First-principles data

Calculations on RuCoAl (Cmcm) with GGA-PBEsol yield a magnetization M of 0.6 μ_B/atom.
With HSE, we obtain for BaLaMn2S5 (P4/mmm) (-0.75% biaxial strain in the (001) plane) a magnetization M of 1.0 μ_B/atom.
With r2SCANh, we obtain for EuFCl (P4/nmm, no. 129) (+2% axial strain along [001] at fixed cross-section) a magnetization M of 2.3 μ_B/atom.
Calculations on ilmenite-type NiTiO₃ (ε_[0001] = +2%, uniaxial) with vdW-DF2 yield a magnetization M of 0.4 μ_B/atom. In experiments on unstrained NiTiO3 (R-3), the saturation moment per atom is 0.446 μB (in a saturating field, 1.5 K, pulsed-field magnetisation).